cristobalite-type BPO4 (I-4) / PBEsol / formation energy from the elements -2.39 eV atom⁻¹
Lu<sub>5</sub>Si<sub>3</sub> (P6<sub>3</sub>/mcm) / PBE0 / formation energy from the elements -0.76 eV atom⁻¹
rock salt potassium bromide / rev-vdW-DF2 / bulk modulus 16 GPa; vs experimental value: bulk modulus = 15.55 GPa (298 K, adiabatic)
antifluorite rubidium monoxide / PBEsol / formation energy from the elements -0.97 eV atom⁻¹; vs experimental value: formation enthalpy = -337 kJ/mol (cubic, 298 K)
BaNiF<sub>4</sub> (barium nickel fluoride) (Cmc2<sub>1</sub>) / r2SCAN / spin magnetic moment of Ni 1.68 μ_B; vs experimental value: ordered moment = 1.96 μB (for Ni, 4.2 K, powder neutron diffraction)
K<sub>2</sub>B<sub>4</sub>O<sub>7</sub> (potassium tetraborate) (P-1) / PBEsol / formation energy from the elements -2.46 eV atom⁻¹; vs experimental value: K2B4O7 (phase not stated): formation enthalpy = -796.9 kcal/mol (polycrystal, 298 K, solution calorimetry)
Magnéli phase W<sub>10</sub>O<sub>29</sub> / vdW-DF2 / volume 14.7 Å3/atom; vs experimental value: volume = 13.67 Å³/atom (diffraction)
Bi12GeO20 (I23) / vdW-DF3-opt2 / stiffness matrix element C33 125 GPa / stiffness matrix element C44 26.6 GPa / stiffness matrix element C66 26.6 GPa; vs experimental value: C44 = 25.5 GPa (single crystal, 300 K)
GdB<sub>6</sub> (gadolinium hexaboride) (Pm-3m) / r2SCAN / volume 9.9 Å3/atom; vs experimental value: volume = 9.93 Å³/atom (diffraction)
CsGdCdSe<sub>3</sub> (Cmcm) / HSE06+D3 / formation energy from the elements -1.56 eV atom⁻¹
Cs<sub>3</sub>Bi<sub>2</sub>I<sub>6</sub>Cl<sub>3</sub> (P-3m1), after r2SCAN+rVV10 structural relaxation / G₀W₀@PBE / calculated min. direct gap 3.32 eV; vs experimental value: band gap = 2.07 eV
tetragonal cerium dicarbide / PET-OMATPES (a learned potential that was trained on r2SCAN), at its own relaxed structure and not DFT's / volume 15.7 Å3/atom; vs experimental value: volume = 16.21 Å³/atom (diffraction)
GdNi (Cmcm) / BLYP (remark: in its own antiferromagnetic order) / magnetic moment per atom 0.00 μ_B/atom; vs experimental value: saturation moment per atom = 3.7 μB (bulk magnetization)
ZrCl<sub>4</sub> (zirconium(IV) chloride) (P2/c) / PET-OMATPES (a learned potential that was trained on r2SCAN), at its own relaxed structure and not DFT's / formation energy from the elements -2.09 eV atom⁻¹; vs experimental value: formation enthalpy = -981.7 kJ/mol (powder, reaction calorimetry)
CsBiGeS<sub>4</sub> (P2<sub>1</sub>/c) / rev-vdW-DF2 / lattice parameter a 6.575 Å / b lattice parameter 6.847 Å / c 19.033 Å / β 111.86 degrees
monoclinic chromium monosulfide / r2SCAN+rVV10 / formation energy from the elements -0.89 eV atom⁻¹; vs experimental value: formation enthalpy = -155.65 kJ/mol (monoclinic, 298 K)
chalcopyrite copper gallium selenide (I-42d) / PBE0 / volume 22.1 Å3/atom; vs experimental value: volume = 21.76 Å³/atom (293 K, diffraction)
α-AgGaO2 (R-3m) / r2SCAN / bulk modulus 160 GPa; vs experimental value: bulk modulus = 169 GPa (3-layer polytype, powder, synchrotron XRD to 9.7 GPa)
tausonite (STO) / HSEsol / high-frequency dielectric constant 5.10; vs experimental value: electronic permittivity = 5.2 (perovskite)
cubic perovskite ETO / B3LYP / bulk modulus 186 GPa; vs experimental value: bulk modulus = 180.9 GPa (cubic perovskite, powder, 300 K, high-pressure x-ray diffraction)
chalcopyrite ZnGeP2 (I-42d) / optB86b-vdW, under hydrostatic pressure / bulk modulus 78 GPa; vs experimental value: bulk modulus = 79 GPa (energy-dispersive x-ray diffraction in a diamond anvil cell)
CdSb (Pbca) / r2SCAN+rVV10 / bulk modulus 50 GPa
LiN3 (C2/m) / LDA / stiffness matrix element C33 165 GPa / stiffness matrix element C44 10.2 GPa / stiffness matrix element C66 27.2 GPa
HoRh (Pm-3m) / PBEsol / formation energy from the elements -0.87 eV atom⁻¹; vs experimental value: formation enthalpy = -174 kJ/mol (298 K, high temperature calorimetry)
α-cobalt (P6<sub>3</sub>/mmc) / r2SCAN / volume 10.6 Å3/atom; vs experimental value: volume = 11.07 Å³/atom (diffraction)
ZnB12O24H10 (#14) / BLYP / formation energy from the elements -1.98 eV atom⁻¹
LuNi<sub>2</sub>B<sub>2</sub>C (lutetium nickel borocarbide) (I4/mmm) / HSE06 / orientation-averaged shear modulus G 76.5 GPa / isotropic Young's modulus 203 GPa / aggregate Poisson's ratio 0.329 / stiffness matrix element C11 288 GPa / stiffness matrix element C12 158 GPa / stiffness matrix element C13 152 GPa; vs experimental value: C11 = 293.9 GPa (77 K, ultrasonic phase method), C12 = 163.4 GPa (77 K, ultrasonic phase method)
AlB2-type thorium disilicide / r2SCAN+rVV10 / volume 20.3 Å3/atom; vs experimental value: volume = 19.35 Å³/atom (diffraction)
wurtzite ZnO (P63mc) / HSE06+D3 / bulk modulus 153 GPa; vs experimental value: bulk modulus = 143.58 GPa (wurtzite, single crystal, 293 K, adiabatic, Hill average, ultrasonic pulse)
Li<sub>2</sub>SiO<sub>3</sub> (lithium metasilicate) (Cmc2<sub>1</sub>) / HSEsol / calculated min. direct gap 7.51 eV
Na2MnGe2Se6 (I4/mcm) / AM05 / formation energy from the elements -0.54 eV atom⁻¹
cohenite (iron carbide) / r2SCAN / formation energy from the elements 0.16 eV atom⁻¹; vs experimental value: formation enthalpy = 25.1 kJ/mol (298 K)